{"compound": "Sc2CS", "space_group": "P63/mmc", "method": "r2SCAN", "lattice parameter along the a axis [Å]": 3.448, "c [Å]": 11.93}
{"compound": "tetragonal Al8NP7", "space_group": "P-4m2", "system": "neutral P-on-N antisite defect (PN), 64 atoms/cell", "method": "HSE06", "calculated largest E_g near the Fermi energy [eV]": 1.789, "calculated HOMO-LUMO energy gap ΔE_HL [eV]": 1.789}
{"compound": "Bi2S3", "space_group": "R-3c", "method": "HSE06", "cell volume per atom [Å^3/atom]": 28, "experiment": "Bi2S3 (Pnma): volume = 25.35 Å³/atom (diffraction)"}
{"compound": "MgLaAgSi2", "space_group": "I-4m2", "system": "(100) surface, 4.2 Å film", "method": "LDA", "workfunction [eV]": 3.4}
{"compound": "tetragonal intermetallic MnPdNiGa", "space_group": "I-4m2", "method": "PBEsol+DMFT", "largest paramagnetic-state d-shell local moment at long times [Bohr magnetons]": 3.686, "max. d-shell μ_inst [Bohr magnetons]": 3.811}
{"compound": "monoclinic Hf4S2Se5Te", "space_group": "Pm", "system": "neutral Te vacancy defect (VTe), 48 atoms/cell", "method": "PBEsol", "remark": "doubtful", "calculated largest E_g near the Fermi energy [eV]": 0.435}
{"compound": "Mo4S2Te5Se", "space_group": "Pm", "method": "HSE06", "remark": "doubtful: it includes the strain energy of another functional's geometry", "E_f [eV/atom]": -0.5}
{"compound": "rhombohedral intermetallic BaMg2Ag2Ga2", "space_group": "R-3m", "system": "substitutional In on the Ga site (InGa), site fraction 1/8", "method": "PET-OMAD-S (machine-learned potential)", "ΔE_sub [eV]": 0.1}
{"compound": "triclinic silver gold sulfide AgAuS2", "space_group": "P-1", "system": "substitutional Cd on the Ag site (CdAg), site fraction 1/9", "method": "r2SCAN", "lattice parameter along the a axis [Å]": 3.540, "b [Å]": 4.232, "c [Å]": 6.481, "average of the 2 shortest interatomic distances from the doping site [Å]": 2.479, "relative variation of the volume per atom [%]": -1.074}
{"compound": "NbOBrI2", "space_group": "C2", "system": "neutral Br vacancy, 30-atom cell", "method": "rVV10", "remark": "doubtful: differences from other cells or methods may come from unequal k-meshes, smearings or other settings", "largest on-site spin moment [Bohr magnetons]": 0.136}
{"compound": "cubic calcium magnesium oxide Ca6Mg2O", "space_group": "Fm-3m", "method": "MACE-MPA-0 (machine-learned potential)", "lowest Γ-point phonon frequency excluding acoustic modes (imaginary reported as negative) [cm⁻¹]": 44.02}
{"compound": "orthorhombic intermetallic Sr2PdSn3", "space_group": "Fmmm", "method": "vdW-DF-cx", "electronic DOS in a window of about ±0.4 eV centered on the Fermi energy [states/eV per atom]": 0.451}
{"compound": "cubic MgO2", "method": "r²SCAN+D3(BJ)-ATM", "calculated energy gap [eV]": 4.7, "experiment": "MgO2 (Pa-3): optical gap = 4.41 eV (nanostructure, UV-Vis absorption)"}
{"compound": "monoclinic zirconium nickel silicide Zr3Ni2Si4(110) surface", "space_group": "C2/m", "system": "thickness t = 10.8 Å", "method": "HSE06", "calculated energy gap [eV]": 0.0}
{"compound": "1T-NbS2", "system": "substitutional N on the S site (NS), site fraction 1/18", "method": "HSE06+D3(BJ)", "electronic DOS in a window of about ±0.4 eV centered on the Fermi energy [states/eV per atom]": 0.235}
{"compound": "trigonal intermetallic Sr2RhGa6(10-10) surface", "space_group": "P-3m1", "system": "thickness t = 15.6 Å", "method": "r2SCAN", "remark": "doubtful: it includes the strain energy of another functional's geometry", "surface energy per unit area [J m⁻²]": 0.6}
{"compound": "orthorhombic scandium gallium aluminum nitride Sc3GaAlN5(010) surface", "space_group": "Imm2", "system": "thickness t = 4.4 Å", "method": "r²SCAN+D3(BJ)-ATM", "E_vac − E_CBM [eV]": 2.5}
{"compound": "monoclinic SnGe2Si3N8", "space_group": "Pm", "method": "HSE06", "calculated largest E_g near the Fermi energy [eV]": 4.014, "calculated HOMO-LUMO energy gap ΔE_HL [eV]": 4.014}
{"compound": "triclinic TiAgLiK2S4", "space_group": "P1", "method": "HSE06", "calculated energy gap [eV]": 1.1}
{"compound": "rhombohedral intermetallic Ni2AuSn4(10-11) surface", "space_group": "R-3m", "system": "thickness t = 10.9 Å", "method": "r²SCAN+rVV10", "electronic DOS in a window of about ±0.2 eV centered on the Fermi energy [states/eV per atom]": 0.352}
{"compound": "orthorhombic intermetallic Mg2ZrIr3(010) surface", "space_group": "Cmmm", "system": "thickness t = 13.4 Å", "method": "HSE06", "workfunction [eV]": 4.4}
{"compound": "Ag2Cu3", "space_group": "P4/mmm", "method": "r²SCAN+SOC", "electronic DOS in a window of about ±0.2 eV centered on the Fermi energy [states/eV per atom]": 0.291}
{"compound": "hexagonal platinum telluride Pt2Te(0001) surface", "space_group": "P6_3/mmc", "system": "thickness t = 8.7 Å", "method": "HISS", "electronic DOS in a window of about ±0.2 eV centered on the Fermi energy [states/eV per atom]": 0.404}
{"compound": "monoclinic AlB2P2As(100) surface", "space_group": "C2", "system": "thickness t = 15.4 Å", "method": "HSE12s+SOC", "calculated smallest direct gap [eV]": 1.116}